Computed values

Compound  Space group  lab value  Functional  Result
HP-Bi2O3  P31c  Bi2O3 (P-421c): volume 16.88 Å³/atom (diffraction)  r2SCAN  volume 16.0 Å³/atom
MnS$_{2}$  #166  MnS2 (Pa-3): ordered moment 5 μB (for Mn, 4.2 K)  r²SCAN+rVV10+SOC  largest spin moment on one atom 3.155 μB; largest orbital moment on one atom, in size 0.001 μB
Sr$_{2}$MgCu  #65  -  PBEsol  density of states within about 0.4 eV of the Fermi level 0.814 states/eV per atom; highest zone-centre vibration of the computed cell 168.4 cm⁻¹
Rb2CdZnF6  Fm-3m  -  DD-RSH-CAM  calculated smallest direct gap 9.355 eV